Simulation summary

Na3Ag3Zn2NiO6 (space group #157)
functional: DFT (r2SCAN)
magnetic moment per atom: 0.19 μB/atom

BaFeCoO6 (space group #149), at 1.5 GPa
functional: DFT (r2SCAN)
magnetic moment per atom: 0.56 μB/atom

Fe2AlB2 MAB phase, +3.6% uniaxial strain along [100], other dimensions held
functional: MS-PBEl
magnetic moment per atom: 0.58 μB/atom
measured: unstrained Fe2AlB2 (orthorhombic Fe2AlB2 type, Cmmm): saturation moment per atom = 0.5 μB (powder, SQUID magnetometry)

TlMnOSe (space group #129)
functional: PBEsol+U+SOC
magnetic moment per atom: 1.00 μB/atom

Na2Li2IrO4 (space group C2/m)
functional: DFT (r2SCAN)
magnetic moment per atom: 0.11 μB/atom

Ca2MnSbO6 (space group #12), +1.2% shear strain between [001] and [010]
functional: DFT-PBEsol
remark: not the ground state
magnetic moment per atom: 0.40 μB/atom

Mn4GaC2As (space group #187), at 1.5 GPa
functional: SCAN
magnetic moment per atom: 1.10 μB/atom

MgCoZn2O6 (space group #146), at 5 GPa
functional: WC
magnetic moment per atom: 0.30 μB/atom